Simulation summary

| crystal | symmetry | case | method | remark | result | observed |
|---|---|---|---|---|---|---|
| PTaF8 | Cmmm | - | PBE0@PBE | - | calculated lowest direct bandgap 4.881 eV | - |
| orthorhombic tridymite (SiO₂) | C222₁ | +0.75% axial strain in the [100] direction | DFT-PBE | - | calculated lowest direct bandgap 5.549 eV | unstrained SiO2 (P42/mnm): optical gap 8.75 eV (single crystal, 290 K, optical absorption threshold) |
| AlCuAgPt | Pmmm | - | DFT-PBE | - | volume 14.8 A^3/atom | - |
| GeSi3O8 | Cmmm | - | DFT-PBEsol | - | density 4.785 g/cm3; mean nearest-neighbour distance 1.783 Å; a-axis length 5.988 Å; unit-cell parameter b 6.033 Å; unit-cell parameter c 5.474 Å; average of the 6 shortest interatomic distances from the Ge site 1.872 Å | - |
| Pt₂SnSe₆ | P-3m1 | under uniaxial strain of +3% in the [0001] direction, other dimensions fixed | rev-vdW-DF2 | - | calculated band gap Eg 0.00 eV | - |
| SnCuO₂ | P4mm | - | r2SCAN+rVV10 | - | mean carrier speed at the Fermi energy 4.181 10⁵ m/s | - |
| La₂MgO₄ | I4/mmm | - | DFT-PBEsol | - | effective mass of electrons 0.55 m_0 | - |
| WNbCN | P3m1 | - | DFT-PBE | - | mean density of states in a window of roughly ±0.2 eV centred on EF 0.136 states/eV per atom | - |
| Mg2SSe | P3m1 | - | DFT-PBEsol | without LO-TO splitting | top zone-centre optical mode 331 cm-1 | - |
| CoBC | P-6m2 | - | PET-OMat-S (machine-learned potential) | - | volume 7.7 A^3/atom | - |
| Zr₂Sr₂TeSe₅ | Amm2 | - | DFT-PBE | - | density 4.841 g/cm3; mean nearest-neighbour distance 2.811 Å; a-axis length 6.428 Å; unit-cell parameter b 7.073 Å; unit-cell parameter c 13.28 Å; average of the 2 shortest interatomic distances from the Te site 2.953 Å | - |
| demicheleite-(Br) (BiSBr) | - | -1.5% isotropic strain within the (100) plane | PET-OMAD-S+D3(BJ) (machine-learned potential) | - | volume 24.4 A^3/atom | unstrained BiSBr (Pnma): volume 26.00 Å³/atom (diffraction) |
| TiAl₂BaO₆ | P4/mmm | - | DFT-PBEsol | - | formation energy from the elements -2.67 eV per atom | - |
| SnSrNa₂O₄ | P-6m2 | -1.6% axial strain in the [0001] direction | PBE+D3(BJ) | - | calculated lowest direct bandgap 1.024 eV | - |
| FeCu₆GeS₈ | F-43m | under 5 GPa | DFT (LDA) | doubtful | largest on-site spin moment 1.693 Bohr magnetons | - |
| W₄Se₇Te | Pm | +1.6% (001) biaxial strain, out-of-plane dimension fixed | HSE06@PBE | - | calculated lowest direct bandgap 1.482 eV | - |
| Hf₂NS | P4/mmm | - | PET-OMAD-S (machine-learned potential) | without LO-TO splitting | top zone-centre optical mode 442 cm-1 | - |
| W2S3Se | Cm | - | PBE+D3(BJ) | - | shortest bond length from S to its first coordination sphere 2.403 Å; longest S bond length in the first coordination shell 2.414 Å | - |
| ZnAg₂GeS₄ | I-4 | +0.75% isotropic strain within the (001) plane | DFT (LDA) | - | out-of-plane strain normal to (001) -1.127 % | - |
| SnCdO2 | Cm | Cm order with 100% unlike pairs | PBE+D3(BJ) | - | formation energy from the elements -1.14 eV per atom | - |
| HgSiN₂ | R-3m | under 2.5 GPa | PBE+rVV10L | doubtful: it includes the strain energy of another functional's geometry | relative enthalpy ΔH vs. the I-42d polymorph 413.0 meV/atom | - |
| TlCl | Fm-3m | - | PET-MAD-S 1.6 (machine-learned potential) | - | volume 33.4 A^3/atom | TlCl (Pm-3m): volume 29.68 Å³/atom (diffraction) |
| ZnFeLa₄O₈ | P1 | - | PBE+U | - | largest on-site spin moment 3.700 Bohr magnetons | - |
| SnCs₂Br₆ | Fm-3m | - | DFT-PBE | without LO-TO splitting | top zone-centre optical mode 196 cm-1 | highest zone-centre phonon 222 cm⁻¹ (298 K, nu3 (t1u) mode) |
| In₃Ag₅Cu₂ | Pm | under 1.5 GPa | DFT-PBE | - | mean density of states in a window of roughly ±0.2 eV centred on EF 0.327 states/eV per atom | - |
| WNbS₃Te | Pm | -1% isotropic strain within the (001) plane | PBE+D3(BJ) | - | a-axis length 5.682 Å; unit-cell parameter b 3.272 Å; unit-cell parameter c 12.36 Å; density 7.233 g/cm3; mean nearest-neighbour distance 2.470 Å; shortest bond length from Nb to its first coordination sphere 2.413 Å | - |
| B₂NP | R3m | - | GFN1-xTB (tight binding) | - | effective mass of electrons 0.70 m_0 | - |
| AlGaAg₂S₄ | I-4 | - | HSE06@PBE | - | calculated band gap Eg 2.52 eV | - |
| wurtzite AlN | P63mc | -0.5% uniaxial strain along [1-100] | MEAM (force field) | - | volume 10.4 A^3/atom | unstrained AlN (P63mc): volume 10.43 Å³/atom (diffraction) |
| rock salt BP | - | - | DFT-PBEsol | - | formation energy from the elements 0.55 eV per atom | BP (cubic, F-43m): formation enthalpy -29 kcal/mol (295 K, from violet phosphorus) |
| Na₂O | Pnma | - | PBE+D3(BJ) | - | effective mass of electrons 0.29 m_0 | - |
| cubic perovskite CdRbF₃ | - | - | PET-MAD-S 1.6 (machine-learned potential) | - | formation energy from the elements -2.74 eV per atom | - |